Computed values

Q: What does DFT (LDA) give for Zn$_2$Cd$_4$Se$_5$Te in P3m1, #156 (at 0.5 GPa)?
A: The theoretical VBM–CBM gap is 0.00 eV.

Q: What does DFT (LDA) give for InCa$_2$SbO$_6$ in C2/m, #12?
A: The theoretical VBM–CBM gap is 2.04 eV.
Experimentally, InCa2SbO6 (P21/c) has a band gap of 4.5 eV (powder, diffuse reflectance).

Task: estimate the HISS result for Al$_2$MoNaF$_6$ in Fm$\bar{3}$m, #225 (constrained to the NaMoTl$_2$F$_6$ lattice).
Answer: theoretical VBM–CBM gap 3.20 eV

Q: What does DFT-HSE06 give for B1 MgTe?
A: The theoretical VBM–CBM gap is 1.04 eV.
Experiment gives MgTe (phase not stated) a band gap of 3.6 eV.

Q: What does DFT-HSE06 give for NbLaCa$_2$O$_6$ in I4/m, #87?
A: The theoretical VBM–CBM gap is 4.47 eV.

Q: What does DD-PBE0 give for ZnMg$_3$S$_2$Se$_2$ in C2, #5?
A: The theoretical VBM–CBM gap is 4.15 eV.

Q: What does DFT-r2SCAN give for AgPd$_3$ZrHf in Imm2, #44?
A: The theoretical VBM–CBM gap is 0.00 eV.

Task: estimate the DFT-HSE06 result for MgCdGe2As4 in I-4 (+1% uniaxial strain along [100]).
Answer: theoretical VBM–CBM gap 0.99 eV

Q: What does DFT (LDA) give for AuCrSe$_4$ in P2/m, #10?
A: The theoretical VBM–CBM gap is 0.00 eV.

Q: What does DFT (LDA) give for Al$_3$InCd$_2$O$_8$ in R$\bar{3}$m, #166?
A: The theoretical VBM–CBM gap is 1.97 eV.

Task: estimate the DFT-HSE06 result for CdSnTe2 in R-3m.
Answer: theoretical VBM–CBM gap 0.00 eV

Q: What does mBEEF give for ZrSe in P4/nmm, #129 (constrained to the ZrS lattice)?
A: The theoretical VBM–CBM gap is 0.00 eV.

Task: estimate the DFT-HSE06 result for L21 GaMnCo$_2$ (+0.8% [110] uniaxial strain).
Answer: theoretical VBM–CBM gap 0.00 eV
Experiment gives unstrained GaMnCo2 (Fm-3m) a band gap of 0 eV (a metal, no gap).

Task: estimate the DFT-HSE06 result for K4IClBr2 in I-4 (+0.75% biaxial strain in the (001) plane).
Answer: theoretical VBM–CBM gap 4.96 eV

Q: What does PBEsol+D3(BJ) give for GeSeSO$_8$ in Cm, #8?
A: The theoretical VBM–CBM gap is 3.02 eV.

Q: What does DFT-HSE06 give for PbSrSeO$_6$ in P312, #149 (constrained to the SrPbTeO$_6$ lattice)?
A: The theoretical VBM–CBM gap is 2.52 eV.

Task: estimate the DFT-HSE06 result for MgLaScPt2 in F222.
Answer: theoretical VBM–CBM gap 0.00 eV

Task: estimate the DFT-r2SCAN result for SrAg2Se2 in P-3m1.
Answer: theoretical VBM–CBM gap 0.97 eV

Q: What does HISS give for Ag$_3$Pt in C2/m, #12?
A: The theoretical VBM–CBM gap is 0.00 eV.

Task: estimate the optB88-vdW result for AlCo$_2$Ge in P4/mmm, #123 (constrained to the Co$_2$AlSi lattice).
Answer: theoretical VBM–CBM gap 0.00 eV

Q: What does DFT-HSE06 give for TiAg$_3$NaS$_4$ in P$\bar{4}$3m, #215?
A: The theoretical VBM–CBM gap is 2.43 eV.

Q: What does DFT-HSE06 give for AgZnZrHf in P4mm, #99?
A: The theoretical VBM–CBM gap is 0.00 eV.

Q: What does MS2 give for BiAu$_3$Na$_2$KSb in R3m, #160 (remark: doubtful: the gap is so narrow that the bands may be crossed or inverted)?
A: The theoretical VBM–CBM gap is 0.02 eV.

Task: estimate the DFT-PBEsol result for SnCdAsSb in Cm, #8.
Answer: theoretical VBM–CBM gap 0.00 eV

Task: estimate the DFT-PBEsol result for Cs$_2$POF$_5$ in I4mm, #107.
Answer: theoretical VBM–CBM gap 4.63 eV

Q: What does HLE16 give for TlKTeSe$_4$ in Cm, #8 (ε$_{biax}$ = +2.4% in the (001) plane)?
A: The theoretical VBM–CBM gap is 1.26 eV.

Q: What does DFT-HSE06 give for AlNaRbCsH$_6$ in F$\bar{4}$3m, #216?
A: The theoretical VBM–CBM gap is 3.22 eV.

Task: estimate the HISS result for GaZnZr$_4$ in I422, #97.
Answer: theoretical VBM–CBM gap 0.00 eV

Q: What does RS-DDH give for Na$_2$KSbO$_4$ in I$\bar{4}$2m, #121?
A: The theoretical VBM–CBM gap is 6.21 eV.

Task: estimate the M08-SO result for ordered Li$_3$Sb$_{0.5}$As$_{0.5}$ in P4/mmm, #123.
Answer: theoretical VBM–CBM gap 3.65 eV

Q: What does DFT-HSE06 give for Ag$_2$SeO$_4$ in Fddd, #70?
A: The theoretical VBM–CBM gap is 2.00 eV.

Task: estimate the r2SCAN0 result for AgKSe in P6$_3$/mmc, #194.
Answer: theoretical VBM–CBM gap 1.96 eV